Simulation summary

AM05 gives NiCuSn$_{4}$ (space group P4/mmm) (sheared by +1.2% between the [110] and [001] axes) a density of states within about 0.2 eV of the Fermi level of 0.361 states/eV per atom, an energy relative to the unstrained cell of 0.253 meV/atom and a shear stress of 0.312 GPa.
r2SCAN predicts that Al$_{5}$Bi$_{3}$Se$_{3}$ (space group Pmm2) has a volume of 30 Å³ per atom.
Experiment gives AlN (F-43m) a smallest direct gap of 5.93 eV (film, spectroscopic ellipsometry). LDA gives AlN (space group P42/mnm) (+3% uniaxial strain along [110], other dimensions held) a calculated smallest direct gap of 3.737 eV.
SOGGA gives CaSn$_{2}$Br$_{6}$ (space group R$\bar{3}$m) (remark: doubtful: it includes the strain energy of another functional's geometry) an energy of formation of -1.3 eV per atom.